1. RuNi3Si4 in R3: HSE06 electronic DOS in a window of about ±0.4 eV centered on the Fermi energy 0.216 states/eV per atom
2. Y<sub>3</sub>SbO<sub>7</sub> in Cmcm, Ir<sub>Sb</sub> center, 1 out of 4: DD-PBE0 calculated gap between the highest occupied and lowest unoccupied levels 2.625 eV, total spin moment m<sub>s</sub> of the cell 2 μ_B, largest single-site spin moment (m<sub>max</sub>) 1.114 μ_B
3. ZnO (zinc oxide) in F-43m, Fe<sub>Zn</sub> center, 1 out of 16: PBEsol substitutional energy 1.34 eV
4. Cs<sub>2</sub>Ni<sub>3</sub>S<sub>4</sub> in Fmmm: PBEsol+DMFT maximum PM-phase persistent d-shell moment 0.016 μ_B, max. instantaneous d moment 0.955 μ_B
5. InGa<sub>5</sub>TeSe<sub>5</sub> in Cm, nanosheet, 1L: HSE06+D3 (remark: doubtful) E<sub>vac</sub> − E<sub>VBM</sub> 6.13 eV
6. Sc<sub>3</sub>ZrO in Pm-3m, neutral V<sub>Sc</sub> center, 40-atom supercell, elemental reference states: r2SCAN E<sub>form</sub> 2.67 eV
7. Ca2RuSi2 in C2/m: PET-MAD-S 1.6 (machine-learned potential) lowest optical phonon frequency at Γ (imaginary shown as negative) 108.7 cm⁻¹
8. HfZrN in P2/m: PBEsol mean atomic volume 15.6 Å^3/atom
9. Sn<sub>5</sub>Ge<sub>7</sub> in P2, Si<sub>Ge</sub> center (site 4 of 4), 1 out of 14: PBEsol substitutional energy 0.17 eV
10. wurtzite GaP in P63mc, As substituting for Ga, 1 in 24: HISS calculated largest spacing between adjacent energy levels near the Fermi level 1.268 eV, calculated gap between the highest occupied and lowest unoccupied levels 1.268 eV [measured: GaP (P63mc): band gap 2.19 eV (nanostructure, film, 10 K, photoluminescence excitation)]
11. LaGaAl<sub>3</sub> (100) in I4mm, 8.5 Å thick film: WC vacuum work function 3.84 eV
12. 2H-tantalum diselenide in P6<sub>3</sub>/mmc, Ge<sub>Ta</sub> center, 1 out of 8: LDA (remark: doubtful: it includes the strain energy of another functional's geometry) substitutional energy 3.55 eV
13. LaCo<sub>2</sub>B<sub>2</sub> (100) in I4/mmm, 7.1 Å thick film: WC (remark: doubtful: it includes the strain energy of another functional's geometry) surface energy σ 2.40 J m⁻²
14. Y<sub>3</sub>CBi (100) in P4/mbm, 3.4 Å thick film: r2SCAN electronic DOS in a window of about ±0.2 eV centered on the Fermi energy 0.743 states/eV per atom
15. SrMg<sub>2</sub>As<sub>2</sub> (11-20) in P-3m1, 13.2 Å thick film: HISS calculated bandgap 2.21 eV
16. YAlO<sub>3</sub> (yttrium orthoaluminate) in Pnma, Cd<sub>Y</sub> center, 1 out of 8: MACE-MPA-0 (machine-learned potential) substitutional energy 7.09 eV
17. TiNi<sub>2</sub>Ga (110) in P4/mmm, 4.3 Å thick film: HSE06 calculated bandgap 0.00 eV
18. Ta<sub>2</sub>PdS<sub>6</sub> in C2/m, Zr<sub>Ta</sub> center, 1 out of 6: MS1 electronic DOS in a window of about ±0.4 eV centered on the Fermi energy 0.216 states/eV per atom
19. Ta4CoP in I422, Te substituting for P, 1 in 4: HSE06 (remark: doubtful: it includes the strain energy of another functional's geometry) substitutional energy 3.44 eV
20. NaAgGaAlO<sub>4</sub> in I-4: LDA electron effective mass m* 0.33 m_e
21. Hf<sub>2</sub>TaSe<sub>4</sub>Te<sub>2</sub> in C2/m, nanosheet, 1L: LDA electronic DOS in a window of about ±0.2 eV centered on the Fermi energy 0.405 states/eV per atom
22. Cu<sub>2</sub>HgGeTe<sub>4</sub> in Pmn2<sub>1</sub>: WC (remark: doubtful: it includes the strain energy of another functional's geometry) formation energy from the elements 0.02 eV atom⁻¹
23. TaPtSi in F-43m: SCAN electronic DOS in a window of about ±0.4 eV centered on the Fermi energy 1.033 states/eV per atom
24. ZrFe<sub>4</sub>Ge<sub>2</sub> in P4<sub>2</sub>/mnm: MACE-MPA-0 (machine-learned potential) single-crystal elastic constant C11 168.9 GPa, single-crystal elastic constant C12 197.3 GPa, single-crystal elastic constant C13 126.2 GPa, single-crystal elastic constant C33 204.3 GPa, single-crystal elastic constant C44 66.31 GPa, highest phonon frequency at q = 0 for the cell used in the calculation 264.7 cm⁻¹
25. Cr<sub>3</sub>B<sub>2</sub> in P4/mbm, neutral H<sub>i</sub> center, cell size N<sub>atoms</sub> = 30: r2SCAN+rVV10 electronic DOS in a window of about ±0.4 eV centered on the Fermi energy 0.715 states/eV per atom
26. CoPt<sub>3</sub> (110) in P4/mmm, 5.8 Å thick film: r2SCAN surface energy σ 2.14 J m⁻²
27. Ca<sub>2</sub>Ni<sub>3</sub>P<sub>4</sub> in P-4m2, neutral V<sub>P</sub> center (3-fold site), 36-atom supercell, elemental reference states: PET-OMat-S (machine-learned potential) E<sub>form</sub> 1.75 eV
28. Sc<sub>6</sub>As<sub>5</sub>Te in C2/m, neutral Te<sub>As</sub> center (site 1 of 3), cell size N<sub>atoms</sub> = 36: HISS (remark: doubtful: the average over energy may be far from the value at the Fermi level itself, and can even change the other way) electronic DOS in a window of about ±0.4 eV centered on the Fermi energy 0.195 states/eV per atom
29. Zr<sub>3</sub>AlC<sub>2</sub> MAX phase in P6<sub>3</sub>/mmc, Hf<sub>Zr</sub> center (3-fold site), 1 out of 24: r2SCAN electronic DOS in a window of about ±0.4 eV centered on the Fermi energy 0.266 states/eV per atom
30. ZnTa2O6 in P42/mnm, Cd substituting for Ta, 1 in 8: GAM total spin moment m<sub>s</sub> of the cell 2.91 μ_B, largest single-site spin moment (m<sub>max</sub>) 0.335 μ_B
31. Sr3Ta4O12 in Im-3, neutral Ta vacancy, 38-atom cell, from the pure elements: PBEsol E<sub>form</sub> 6.33 eV
32. CaPt<sub>2</sub>AuO<sub>6</sub> in C2/m, Cl<sub>O</sub> center (3-fold site), 1 out of 18: PBEsol (remark: doubtful: the average over energy may be far from the value at the Fermi level itself, and can even change the other way) electronic DOS in a window of about ±0.4 eV centered on the Fermi energy 0.264 states/eV per atom